Simulation summary

## PtGe4 (platinum germanide) (space group P3121, No. 152)
PBEsol results
density of states within about 0.4 eV of the Fermi energy: 0.270 states/eV per atom
Voigt–Reuss–Hill shear modulus: 54.42 GPa
Hill Young's modulus E_H: 139.2 GPa
c11: 174.0 GPa
c12: 76.10 GPa
c13: 65.66 GPa

## ordered Mg0.2Zn0.8Se0.8Te0.2 (space group Imm2, No. 44), under biaxial strain of -3.6% in the (001) plane
PBEsol results
remark: doubtful
hole eff. mass (directional harmonic avg.): 0.499 m₀

## Cd2Zn4S5Se (space group P3m1, No. 156)
PET-OMat-S (machine-learned potential) results
formation enthalpy: -0.71 eV per atom

## H4MnAs3NS6 (space group R3, No. 146), under biaxial strain of +2.25% in the (0001) plane
PBEsol results
remark: doubtful
average electron effective mass: 0.98 m₀

## 3R-tantalum(IV) sulfide (space group R3m, No. 160), under biaxial strain of -0.5% in the (0001) plane
rev-vdW-DF2 results
density of states within about 0.2 eV of the Fermi energy: 0.769 states/eV per atom
avg. Fermi velocity v_F: 2.640 10⁵ m/s
energy relative to the unstrained structure: 0.856 meV/atom
average in-plane stress (σ_xx + σ_yy)/2 (tensile > 0): -1.336 GPa

## WOBrCl3 (space group P1)
HSE06 results
theoretical lowest direct bandgap: 2.329 eV

## NbPt3Se6Te2 (space group P3m1)
MACE-MPA-0 (machine-learned potential) results
remark: doubtful: it includes the strain energy of another functional's geometry
formation enthalpy: -0.44 eV per atom

## intermetallic Sc3Nb3Rh4In6 (space group Amm2, No. 38)
MACE-MPA-0 (machine-learned potential) results
remark: without LO-TO splitting
top zone-centre optical mode: 203 cm⁻¹

## intermetallic Zr2Ni3Cu3 (space group R32, No. 155)
MACE-MPA-0 (machine-learned potential) results
formation enthalpy: -0.28 eV per atom

## PdTaF6 (palladium tantalum fluoride) (space group Fm-3m, No. 225)
r2SCAN results
lattice parameter a: 8.582 Å
mass density: 4.218 g/cm³
mean nearest-neighbour distance: 1.967 Å

## intermetallic ScHfRuIn (space group P4mm, No. 99)
BEEF-vdW results
formation enthalpy: -0.49 eV per atom

## scandium phosphide (space group P-6m2, No. 187), +1.5% uniaxial deformation along [11-20]
PBEsol results
density of states within about 0.2 eV of the Fermi energy: 0.186 states/eV per atom
avg. Fermi velocity v_F: 4.181 10⁵ m/s
energy relative to the unstrained structure: 1.585 meV/atom
stress along the uniaxial loading direction (positive for tension): 1.816 GPa

## C6H10F6N2Si (space group P2/c), at 4 GPa
LDA results
mean atomic volume: 7.7 Å3/atom
experimental value: C6H10F6N2Si (P2/c) at ambient pressure: volume 9.40 Å³/atom (100 K, diffraction)

## intermetallic CrRuPd6 (space group P4/mmm, No. 123)
r2SCAN results
remark: doubtful
Voigt–Reuss–Hill shear modulus: 65.01 GPa
Hill Young's modulus E_H: 173.9 GPa
c11: 283.6 GPa
c12: 101.2 GPa
c13: 150.3 GPa
c33: 237.6 GPa

## Sn2Pb2SSe3 (space group P3m1), at 3 GPa
TASK results
hole eff. mass (directional harmonic avg.): 0.233 m₀

## Ba2Fe2OSe2H2 (space group I4/mmm, No. 139)
r2SCAN results
polycrystalline shear wave velocity: 2.474 km/s
elastic Debye temperature θ_D: 307.1 K